| Formula | Symmetry | expt. | Functional | Remark | Formation energy per atom [eV atom⁻¹] |
|---|---|---|---|---|---|
| TaAuAg | #129 | - | PET-MAD-S 1.6 (machine-learned potential) | - | -0.1 |
| Pd₂Ge₂SeS | #4 | - | r²SCAN | - | -0.5 |
| Ti₇Cr₆ | #166 | - | HSE | doubtful: it includes the strain energy of another functional's geometry | 0.6 |
| Au₄Ag₃In₂ | #12 | - | HSE | doubtful: it includes the strain energy of another functional's geometry | -0.1 |
| SrPdCuAsSb | #129 | - | GGA-PBEsol | - | -0.7 |
| BaMg6AgAu3 | Amm2 | - | r²SCAN | - | -0.5 |
| Rb₂NiS₂ | #71 | - | GGA-PBEsol | - | -0.9 |
| Mg₂Zn₈Se₂TeS₇ | #6 | - | SevenNet-l3i5 (machine-learned potential) | - | -0.9 |
| Nb4Rh | R-3m | - | r²SCAN | - | -0.2 |
| Li₃PS₃O | #8 | - | MACE-MPA-0 (machine-learned potential) | - | -1.3 |
| CsAuC₂ | #123 | - | r2SCAN+rVV10+SOC | - | 0.1 |
| In₃Se₂ | #43 | - | GGA-PBEsol | - | -0.3 |
| alpha-Li2IrO3 | C2/m | - | LDA | doubtful: it includes the strain energy of another functional's geometry | -1.8 |
| SrHfO3 | P4/mbm | SrHfO3 (Pnma): formation enthalpy = -1784 kJ/mol (298 K, Kubaschewski's thermochemical tables) | GGA-PBEsol | doubtful | -3.5 |
| WGeAs | C2/m | - | optB88-vdW | doubtful: it includes the strain energy of another functional's geometry | 0.1 |
| TlInAs₂P₄Se₁₂ | #1 | - | MS2 | doubtful: it includes the strain energy of another functional's geometry | -0.1 |